Simulation summary

crystal  space group  system  method  result  lab value
monoclinic BiSc3Te3  P2_1/m, #11  -  HSE06, intrinsic part, bands filled at 300 K  σSH (HSE06) -34 ħ/e S/cm; unconventional spin Hall conductivity (HSE06, spin polarisation along the spin flow) 142 ħ/e S/cm  -
α-CuAlCl4  -  -  HSE06  computed minimum direct band gap 4.63 eV  optical gap = 4.3 eV (powder, diffuse reflectance edge)
cubic HgCd3Te4  P-43m, #215  -  r²SCAN  formation energy -0.47 eV per atom  -
orthorhombic Pd3S  Cmcm, #63  -  r²SCAN+rVV10  formation energy -0.27 eV per atom  -
orthorhombic TcFe6Si  Cmmm, #65  -  r²SCAN  formation energy -0.01 eV per atom  -
tetragonal SrIr4B4  P4_2/n, #86  (310) face  r²SCAN  surface energy σ 1.67 J m⁻²  -
trigonal Sc6Sn2O  P-3m1, #164  -  r²SCAN  density 4.84 g/cm3; energy relative to competing phases 6 meV per atom; cohesive energy of the solid 4.87 eV per atom; DOS(EF) 0.56 per eV per atom  -
monoclinic Pd5Pt5Cu2  C2/m, #12  -  r²SCAN  r2SCAN plasma frequency 4.68 eV; line resistivity at 8 nm linewidth and 300 K (square cross-section, r2SCAN) 28.2 μΩ·cm; ρph(77 K) from Ziman's formula with r2SCAN 3.08 μΩ·cm; τ_Drude (300 K, r2SCAN) 13.1 fs; r2SCAN phonon-limited TCR at 300 K 0.352 % per K; ratio of the largest to the smallest principal resistivity calculated with r2SCAN 1.53  -